DFT results

Calculations on orthorhombic AlNiCu2 (space group Pmm2, no. 25) with DFT (LDA) yield an energy of formation of -0.3 eV/atom. With hybrid DFT (HSE06), we obtain for Si4GeSn3 (space group Pmm2) (at 2 GPa) (remark: without LO-TO splitting) a top optical phonon of 460 cm-1. With PET-OMat-S (machine-learned potential), we obtain for orthorhombic VRuPdAu (space group Pmmm, no. 47) a volume of 15 Å³/atom. With DFT (r2SCAN), we obtain for cubic Cs2AgAlCl6 (space group Fm-3m, no. 225) (in the unit cell of Cs2KAlCl6) a mean distance to the nearest neighbour of 2.720 Å and a mean distance from the Ag site to its 6 nearest neighbours of 2.934 Å. Calculations on Ag3PO4 (space group P-3m1) (-0.5% uniaxial strain along [11-20]) with hybrid DFT (HSE06) yield a volume of 15 Å³/atom. When unstrained Ag3PO4 (P-43n) is measured, the volume is 13.68 Å³/atom (diffraction). With r2SCAN+rVV10, we obtain for monoclinic ordered WSe0.25Te1.75 (space group Cm, no. 8) (+0.8% [001] uniaxial strain) a longest distance from Te to its first shell of neighbours of 2.744 Å and a mean transverse strain of -0.151 %. Calculations on B19 MoIr (space group Pmma) (+2% biaxial strain in the (001) plane) with HSEsol+SOC yield a volume of 15 Å³/atom. In the lab, unstrained MoIr (Pmma) shows a volume of 14.64 Å³/atom (diffraction). Calculations on tetragonal WRu2Cu (space group P4/mmm, no. 123) (in the unit cell of WPt2Cu) with DFT (LDA) yield a density of states within about 0.2 eV of the Fermi level of 1.227 states/eV per atom.